Simulation summary

AuTlBr4 in C2/m (-0.75% biaxial strain in the (010) plane) was studied in CAM-B3LYP, where its calculated smallest direct gap equals 4.297 eV.

LaTaC2 in R-3m, No. 166 was studied in r2SCAN, where its density of states N(E) averaged over approximately EF ± 0.2 eV equals 0.245 states/eV per atom, its mean magnitude of the group velocity on the Fermi surface equals 4.612 10⁵ m/s, its polarization-averaged intraband plasma energy equals 3.091 eV, its in-plane Drude plasma frequency equals 3.015 eV, its intraband plasma energy for polarisation parallel to the c axis equals 3.236 eV and its ρ0λ averaged over transport directions equals 25.96 10⁻¹⁶ Ω m².

Within rVV10, Bi3GaSe6 in R3m is found to have a formation energy of -0.36 eV atom⁻¹.

NbRu3 in P63/mmc, No. 194 was studied in r²SCAN+rVV10, where its density of states N(E) averaged over approximately EF ± 0.2 eV equals 1.287 states/eV per atom.

Within r2SCAN, RbCsMgBr4 in I4mm, No. 107 is found to have a ⟨ε∞⟩ of 2.773, a n∞ (orientational average) of 1.665 and a birefringence (ne − no) of -0.019.

Within HSE06, CsAcSeTe in R3m, No. 160 is found to have a calculated smallest direct gap of 3.038 eV.

Within PBEsol, ScGa5N6 in P3m1 is found to have a birefringence (ne − no) of 0.000.

wurtzite gallium phosphide in P63mc, No. 186 (external pressure of 1 GPa) was studied in PBEsol, where its volume equals 19.8 Å³ per atom. Measurements on GaP (F-43m) at ambient pressure find a volume of 20.24 Å³/atom (diffraction).